Simulation summary

ScInGa<sub>4</sub>Al<sub>6</sub>N<sub>12</sub> (P1) by r²SCAN => energy of formation -1.20 eV/atom
Bi<sub>2</sub>Sb<sub>2</sub>S<sub>3</sub>Te<sub>3</sub> (C2/m), two-dimensional (2D) nanosheet, 1 ML by revTPSS (remark: doubtful: it includes the strain energy of another functional's geometry) => energy of formation -0.22 eV/atom
Ce<sub>2</sub>NAs (11-20) surface (R-3m), film thickness 5.6 Å by GGA-PBEsol => computed band gap 0.00 eV
SnGeSi<sub>4</sub> (100) surface (Imm2), slab thickness 4.0 Å, H-passivated by MS2 => computed smallest direct gap 1.967 eV
Ba<sub>3</sub>Ta<sub>2</sub>O<sub>8</sub> (R-3m) by GGA-PBEsol => density 6.649 g/cm³, mean distance to the nearest neighbour 2.035 Å, lattice constant a 6.045 Å, lattice constant c 21.35 Å, mean distance from Ta to its 4 nearest neighbours 1.856 Å
Fe<sub>2</sub>AsCl (P4mm), two-dimensional (2D) nanosheet, 3-layer by rev-vdW-DF2 (remark: doubtful) => work function 4.94 eV
BeBr<sub>2</sub> (P3<sub>1</sub>21) by r2SCAN+D3(BJ) => computed widest gap near the Fermi level 5.753 eV, computed gap between filled and empty levels 5.753 eV
monoclinic ZrO<sub>2</sub> (010) surface, film thickness 5.2 Å by rigid-ion Morse (force field) => surface energy 3.77 J/m2; vs experiment: ZrO2 (monoclinic, P21/c): mean surface energy 2.9 J/m² (surface enthalpy, hydrated surface, averaged over facets, calorimetry on nanoparticles)
ScGa2AlN4 (P-42m), Y substituting for Sc, 1 in 4 by WC (remark: doubtful: it includes the strain energy of another functional's geometry) => substitution energy 1.09 eV
In<sub>6</sub>Ga<sub>2</sub>Te<sub>7</sub>S (Amm2) by MACE-MPA-0 (machine-learned potential) => volume 32.0 Å³/atom
Cu<sub>8</sub>Sb<sub>3</sub>As (P4mm), neutral missing antimony atom (site 2 of 3), periodic cell with 24 atoms by GGA-PBEsol => mean outward shift of the defect site's first shell of neighbours 0.004 Å, largest shift of a host atom 0.067 Å
YTaO4 (P21/c) by GGA-PBE => energy of formation -3.23 eV/atom; vs experiment: YTaO4 (M' monoclinic, P2/c): formation enthalpy -2067 kJ/mol (powder, 298 K, oxide melt solution calorimetry with literature oxide enthalpies)